DFT results

Calculations on monoclinic ordered CrGaSe0.5S2.5 (Cm, no. 8) (ferromagnetic (001) planes stacked antiferromagnetically) with rev-vdW-DF2 yield a total magnetic moment per atom of 0.00 μB/atom.
With PBEsol, we obtain for tetragonal NpPd2Si2 (I4/mmm, no. 139) (remark: not the ground state) a total magnetic moment per atom of 0.74 μB/atom.
Calculations on hexagonal KPuCO5 (P6_3/mmc, no. 194) with PBEsol+SOC yield a total magnetic moment per atom of 0.35 μB/atom.
With AM05, we obtain for monoclinic CoPt3 (C2/m, no. 12) (collinear uudd ordering) a total magnetic moment per atom of 0.00 μB/atom. Experimentally, Co0.25Pt0.75 (Pm-3m) has a saturation moment per atom of 0.61 μB.
With WC, we obtain for orthorhombic FeCoPtNi5 (Pmm2, no. 25) a total magnetic moment per atom of 1.02 μB/atom.
Calculations on rhombohedral MnTiCl6 (R-3, no. 148) (sheared by +1.12% between the [11-20] and [0001] axes) with HLE17 yield a total magnetic moment per atom of 0.62 μB/atom.
With PBEsol, we obtain for cubic UAgCu4 (F-43m, no. 216) (remark: not the ground state) a total magnetic moment per atom of 0.23 μB/atom.
Calculations on tetragonal MnFe2Ni (P4/mmm, no. 123) with vdW-DF-cx (remark: doubtful) yield a total magnetic moment per atom of 0.70 μB/atom.
With HSE06, we obtain for tetragonal Ce2Ir3PdSi4 (P-4m2, no. 115) (at 5 GPa) a total magnetic moment per atom of 0.20 μB/atom.
Calculations on MnSe (P63/mmc) (spins up-up-down-down) with LDA yield a total magnetic moment per atom of 0.00 μB/atom.
Calculations on CrPd3 (I4/mmm) (at 5 GPa) with LAK yield a total magnetic moment per atom of 0.85 μB/atom.
With LDA (VWN), we obtain for monoclinic CuZrF6 (P2_1/c, no. 14) a total magnetic moment per atom of 0.00 μB/atom.